DFT results

CaMnCl6 (space group C2); DD-r²SCANH; calculated bandgap energy 2.8 eV
hexagonal SrPt2Al9 (space group P6/mmm, hexagonal); hybrid DFT (HSE06); N(E) within ~0.4 eV of E_F 0.291 states/eV per atom; Hill shear modulus 46.73 GPa; Hill Young's modulus E_H 119.4 GPa; elastic stiffness c11 165.2 GPa; elastic stiffness c12 88.57 GPa; elastic stiffness c13 45.28 GPa
tetragonal Au4Al3 (space group I4/mmm, tetragonal); DFT-LDA (remark: doubtful: it includes the strain energy of another functional's geometry); formation enthalpy -0.4 eV atom⁻¹
rhombohedral Sn5SSe3Te (space group R3m, rhombohedral), uniaxially strained by +0.75% along [0001]; SevenNet-l3i5 (machine-learned potential); V/N 29 Å³ per atom
tetragonal Nb3V3Al2 (space group I4mm, tetragonal); DFT-LDA; V/N 15 Å³ per atom
rhombohedral Sc2Se2Te (space group R3m, rhombohedral); r²SCAN+rVV10; formation enthalpy -1.7 eV atom⁻¹
Ga4Ge4TeS3 (space group Pm); rVV10; K_0 35 GPa
Rb2HgTe (space group Fm-3m); rMS-RPBEl; V/N 45 Å³ per atom
AgAlSe2 (space group P-4m2), +1.2% biaxial strain in the (001) plane; DFT (r2SCAN); V/N 25 Å³ per atom [experiment: unstrained AgAlSe2 (I-42d): volume = 23.83 Å³/atom (diffraction)]
TaNi2Al (space group Fm-3m), on the lattice of HfNi2Al; DFT (PBEsol); N(E) within ~0.2 eV of E_F 0.618 states/eV per atom; avg. Fermi velocity v_F 3.406 10⁵ m/s; maximum local spin moment 0.000 Bohr magnetons; directionally averaged bare plasma frequency 4.004 eV; ρ × λ (directional average) 12.25 10⁻¹⁶ Ω m²
tetragonal Y3FeNi2 (space group P4/mmm, tetragonal); MACE-MPA-0 (machine-learned potential); K_0 68 GPa
RhPdO2 delafossite, uniaxially strained by -2% along [11-20]; hybrid DFT (HSE06) (remark: without LO-TO splitting); highest Γ-point phonon frequency 711 cm^-1 [experiment: unstrained RhPdO2 (delafossite, R-3m): highest zone-centre phonon = 664 cm⁻¹ (A1g, highest of Raman-active modes only, Raman scattering)]
cubic AgMgRhH6 (space group F-43m, cubic), same cell size and shape as NaMgRhH6; DFT (PBEsol); static ε_r 20
WRuNi2 (space group I-4m2); DFT (PBEsol); V/N 12 Å³ per atom
orthorhombic Ba2PtAu (space group Amm2, orthorhombic), at a pressure of 1.5 GPa; DFT (r2SCAN); unit cell dimension a 4.722 angstrom; unit-cell parameter c 11.78 angstrom; crystal density 9.088 g cm⁻³; mean distance to the closest neighbouring atom 3.139 angstrom; distance from platinum to the closest atom in its first coordination shell 2.979 angstrom; relative volume variation -3.422 %
triclinic CoPt2Pd (space group P-1, triclinic); hybrid DFT (HSE06); calculated bandgap energy 0.0 eV